ordered Mg$_{0.5}$Zn$_{0.5}$O (P4/mmm, tetragonal), uniaxial strain ∥ [110]: +3% by DFT-PBEsol (remark: without LO-TO splitting) => highest zone-center phonon 510 cm-1
ordered NaTa$_{0.5}$Nb$_{0.5}$O$_3$ (R3, rhombohedral), biaxially strained by +0.75% in the (0001) plane by PET-OMat-S (machine-learned potential) (remark: without LO-TO splitting) => highest zone-center phonon 755 cm-1
titanium niobium oxide TiNbO$_4$ (R-3m, rhombohedral) by MACE-MPA-0 (machine-learned potential) (remark: without LO-TO splitting) => highest zone-center phonon 489 cm-1
rock-salt tantalum(IV) carbide by DFT (r2SCAN) (remark: without LO-TO splitting) => highest zone-center phonon 534 cm-1
ZrO$_2$ (zirconium(IV) oxide) (P4$_2$/nmc, tetragonal), biaxially strained by +2.4% in the (001) plane by rigid-ion Morse (force field) (remark: doubtful; without LO-TO splitting) => highest zone-center phonon 726 cm-1 [observed: unstrained ZrO2 (tetragonal, P42/nmc): highest zone-centre phonon = 648 cm⁻¹ (powder, Raman spectroscopy)]
hcp La (P63/mmc) by PET-OMat-S (machine-learned potential) (remark: without LO-TO splitting) => highest zone-center phonon 40 cm-1
TiIrCoAl (P4mm) by SevenNet-0 (machine-learned potential) (remark: without LO-TO splitting) => highest zone-center phonon 351 cm-1
lead tin zirconium oxide Pb$_2$SnZr$_3$O$_9$ (P-3m1, trigonal) by DFT-PBEsol (remark: without LO-TO splitting) => highest zone-center phonon 839 cm-1
tetragonal caesium superoxide, biaxially strained by -3.6% in the (001) plane by DFT (LDA) (remark: without LO-TO splitting) => highest zone-center phonon 1200 cm-1 [observed: unstrained CsO2 (I4/mmm): highest zone-centre phonon = 1136 cm⁻¹ (single crystal, Raman)]
ordered Sn$_{0.5}$Ge$_{0.5}$ (P6$_3$/mmc, hexagonal) by vdW-DF-C09 (remark: without LO-TO splitting) => highest zone-center phonon 137 cm-1
magnesium rhodium germanide MgRhGe$_3$ (I4mm, tetragonal) by PET-OMat-S (machine-learned potential) (remark: without LO-TO splitting) => highest zone-center phonon 241 cm-1
K$_2$ZnF$_2$Cl$_2$ (I4/mmm, tetragonal) by PET-MAD-S 1.6 (machine-learned potential) (remark: without LO-TO splitting) => highest zone-center phonon 487 cm-1
AlB$_3$P$_4$ (P-43m, cubic), ε = +1.5% along [111], all other strain components zero by DFT-PBEsol (remark: without LO-TO splitting) => highest zone-center phonon 690 cm-1
Nb$_2$TaCN$_2$ (I4mm, tetragonal) by SevenNet-l3i5 (machine-learned potential) (remark: without LO-TO splitting) => highest zone-center phonon 570 cm-1
TiAl2 (Cmmm), -1.2% biaxial strain in the (001) plane by DFT-PBE (remark: without LO-TO splitting) => highest zone-center phonon 356 cm-1
titanium cadmium nitride Ti$_2$CdN$_2$ (P4mm, tetragonal) by PET-OMAD-S (machine-learned potential) (remark: without LO-TO splitting) => highest zone-center phonon 646 cm-1